Calculated properties

TeO2 on PtO2 by r2SCAN+rVV10 with HSE06 band edges → conduction band offset ΔE_c (positive if lower in the bottom layer) 1.78 eV
Fm-3m Rb2O(111) on R-3m RbHoO2(0001) by r2SCAN+rVV10 → interfacial work of separation 0.162 J/m^2, shortest distance across the interface 3.12 angstrom, interface dipole 0.124 eV
SrO(100) [Fm-3m] with a TbHg(100) [Pm-3m] overlayer by r2SCAN+rVV10 (remark: this method failed a lab check: work of separation) → interfacial work of separation 1.64 J/m^2
PdS2(001) [Pbca] with a NaCl(100) [Fm-3m] overlayer by r2SCAN+rVV10 → interfacial work of separation 0.346 J/m^2, shortest distance across the interface 2.98 angstrom, interface dipole -0.246 eV
P3121 AlPO4(10-10) on Pca21 ZrO2(210) by r2SCAN+rVV10 with HSE06 band edges → valence band offset ΔE_v (positive if lower in the substrate) -3.89 eV, conduction band offset ΔE_c (positive if lower in the substrate) -1.55 eV
In2Se3-oct on HgI2 by HSE06 with r2SCAN's spin-orbit shift → theoretical E_g(bottom layer) 2.56 eV, theoretical E_g(top layer) 1.50 eV
TbN(100) [Fm-3m] with a HfO2(10-1) [P21/c] overlayer by r2SCAN+rVV10 → interfacial work of separation 1.93 J/m^2, shortest distance across the interface 2.14 angstrom, interface dipole 0.466 eV
KMgF3(100) [Pm-3m] on top of CoAl2O4(100) [Fd-3m] by r2SCAN+rVV10 with HSE06 band edges → valence band offset ΔE_v (positive if lower in the substrate) -4.25 eV, conduction band offset ΔE_c (positive if lower in the substrate) 0.458 eV
alpha-PbO2-type tin dioxide by hybrid DFT (HSE06) → theoretical minimum vertical gap between the valence and conduction bands 3.13 eV; vs experimental value: SnO2 (Pbcn): band gap 3.74 eV (film, optical transmission)
Al2O3(0001) [R-3c] with a MoP(0001) [P-6m2] overlayer, coincidence cell 2 by r2SCAN+rVV10 (remark: this method failed a lab check: work of separation) → interfacial work of separation 1.82 J/m^2
Si(100) [Fd-3m] with a LiH(100) [Fm-3m] overlayer, coincidence cell 3 by r2SCAN+rVV10 → shortest distance across the interface 1.70 angstrom, interface dipole -2.57 eV
PdSe2 monolayer/WSi2(110) by r2SCAN+rVV10 (remark: the sheet didn't stay whole) → unrelaxed work of separation W_sep 2.80 J/m^2, vertical separation d_z at the interface 2.57 angstrom, work function Φ of the contact 4.30 eV, vacuum-level shift ΔE_vac upon sheet adsorption 0.873 eV
palmierite-type Ba3Nb2O8, (10-11) slab by DFT (r2SCAN) → ionization potential 4.73 eV
CaMg2N2(0001) [P-3m1] on top of LaSb5O12(10-11) [R-3m] by r2SCAN+rVV10 with HSE06 band edges → valence band offset ΔE_v (positive if lower in the substrate) 2.40 eV, conduction band offset ΔE_c (positive if lower in the substrate) 0.998 eV
SrLa4AcGa5HfO18 [P3, no. 143] by DFT (r2SCAN) → net spin moment 0.00 μB/atom
SiS2(010) [Ibam] with a LiCl(100) [Fm-3m] overlayer by r2SCAN+rVV10 → interfacial work of separation 0.159 J/m^2, shortest distance across the interface 3.26 angstrom, interface dipole 0.137 eV